In5Sb4Bi (Cm, #8); DFT-LDA; theoretical bandgap energy 0.0 eV
Cs2PbSnCl6 (P4/mmm, #123); r2SCAN meta-GGA; theoretical bandgap energy 1.7 eV
Sn2GeSeTe2 (P-3m1); PBE0; theoretical bandgap energy 0.9 eV
ordered AlP0.6As0.4 (R3m, #160); DFT (PBEsol); effective mass of electrons 0.32 m_0
SrAl2ZrO6 (R32, #155), pressure: 16 GPa; HSE06@PBE; theoretical bandgap energy 5.7 eV
ZrTiSe2Te2 (P2/m), -1.6% biaxial strain in the (001) plane; LAK; density of states N(E) averaged over approximately EF ± 0.2 eV 0.234 states/eV per atom
MgVPBr (Pmm2, #25); DFT (PBEsol); formation energy per atom -0.3 eV/atom
In4B2P3Sb2As (Cm); vdW-DF-cx; V/N 22 Å^3/atom
LaAgO2 (P-6m2), -4.5% biaxial strain in the (0001) plane; DFT (PBEsol); DOS at the Fermi level 0.025 states/eV per atom; E_strain 48.50 meV atom⁻¹; mean in-plane stress σ∥ (positive = tensile) -11.00 GPa
ordered W0.5Mo0.5 (Cmmm, #65); vdW-DF2; density of states N(E) averaged over approximately EF ± 0.4 eV 0.630 states/eV per atom
MoSiC2 (P63mc, #186), biaxially strained by +2% in the (10-10) plane; AM05; density of states N(E) averaged over approximately EF ± 0.2 eV 0.372 states/eV per atom
KAl2Ga (F-43m), on the lattice of KIn2Ga; DFT (PBEsol) (remark: doubtful); stiffness matrix element C44 -87.59 GPa
MnGeN2 (P3m1, #156); DFT-LDA (remark: not the ground state); density of states N(E) averaged over approximately EF ± 0.2 eV 0.516 states/eV per atom; average vF 2.388 10⁵ m/s; spin polarization around the Fermi energy -53.33 %; largest on-site spin moment 2.016 μ_B [experimental value: MnGeN2 (Pna21): ordered moment 3.5 μB (for Mn, 298 K)]
HgSbSe2 (R-3m, #166), cell parameters taken from HgSbS2; DFT (PBEsol); density of states N(E) averaged over approximately EF ± 0.2 eV 0.452 states/eV per atom; average vF 7.842 10⁵ m/s
SnGeBi4Te8, free-standing 2D crystal, uniaxial ε = -1% along the shortest lattice translation; HSE06 hybrid DFT; theoretical bandgap energy 1.0 eV
Sr4PtO6 (R-3c, #167), +1% [1-100] uniaxial strain; SevenNet-0 (machine-learned potential); E_strain 0.487 meV atom⁻¹; uniaxial stress σ (positive in tension) 1.020 GPa
RbNaCuBr4 (I-4m2, #119); DFT (PBEsol); V/N 35 Å^3/atom
NbC (P63/mmc, #194); DFT (PBE); ρ 7.740 g/cm3; average nearest-neighbour interatomic distance 2.242 angstrom; a-axis lattice constant 3.118 angstrom; c lattice constant 5.346 angstrom; average C-site bond length (6 nearest neighbors) 2.242 angstrom [experimental value: NbC (B1 (NaCl), Fm-3m): density 7.79 g/cm³]
NbN (Fm-3m); DFT-LDA; V/N 10 Å^3/atom [experimental value: volume 10.57 Å³/atom (diffraction)]
ThZn2 (P6/mmm, #191), strained +1.2% in shear between [1-100] and [11-20]; r2SCAN meta-GGA; theoretical bandgap energy 0.0 eV
In5Cl9 (R-3c, #167); DFT (PBEsol); a-axis lattice constant 12.24 angstrom; c lattice constant 17.41 angstrom; ρ 3.942 g/cm3; average nearest-neighbour interatomic distance 2.651 angstrom; shortest Cl–neighbor distance in the first coordination shell 2.426 angstrom; d_max from Cl to its first coordination shell 2.647 angstrom [experimental value: a = 12.343, c = 17.831 Å (diffraction)]
SnBiSbSe4 (I-4m2, #119); DFT (PBE); formation energy per atom -0.3 eV/atom
Mg2Hg2S3Se (P3m1, #156); DFT (PBEsol); ρ 5.220 g/cm3; average nearest-neighbour interatomic distance 2.510 angstrom; a-axis lattice constant 4.145 angstrom; c lattice constant 13.37 angstrom; average Hg-site bond length (4 nearest neighbors) 2.570 angstrom
Ca2BiNbO6 (Pmm2); DFT (PBEsol); V/N 16 Å^3/atom
In4Te2SeS (P3m1), +1.5% biaxial strain in the (0001) plane; PET-MAD-S 1.6+D3(BJ) (machine-learned potential); E_strain 3.290 meV atom⁻¹; mean in-plane stress σ∥ (positive = tensile) 1.083 GPa
SrSn2Si2 (P-3m1, #164); DFT (PBE); a-axis lattice constant 4.757 angstrom; c lattice constant 6.984 angstrom; ρ 4.625 g/cm3; average nearest-neighbour interatomic distance 2.831 angstrom; shortest Sn–neighbor distance in the first coordination shell 2.713 angstrom; d_max from Sn to its first coordination shell 2.813 angstrom
L12 Pd3Fe (Pm-3m); r2SCAN meta-GGA; bulk modulus 189 GPa [experimental value: bulk modulus 188 GPa (atomically ordered cubic (Cu3Au type), single crystal, high-pressure single-crystal neutron diffraction)]
YN (P63/mmc, #194), initial structure: wurtzite; PET-OMAD-S (machine-learned potential); V/N 17 Å^3/atom [experimental value: YN (Fm-3m): volume 14.65 Å³/atom (diffraction)]
Cd3SnS4 (Pm-3m); DFT (PBEsol); V/N 20 Å^3/atom
Sc12MnCoTe4 (P-62m, #189), pressure: 4 GPa; DFT (PBEsol); density of states N(E) averaged over approximately EF ± 0.4 eV 0.986 states/eV per atom
ordered Ga0.75Al0.25N (Pm, #6), pressure: 5 GPa; DFT (PBEsol); d_max from Al to its first coordination shell 1.888 angstrom; change in cell volume -2.428 %
ordered Sn0.25Si0.25Ge0.5 (P-4m2, #115); r2SCAN meta-GGA; a-axis lattice constant 4.111 angstrom; c lattice constant 23.44 angstrom; ρ 4.896 g/cm3; average nearest-neighbour interatomic distance 2.494 angstrom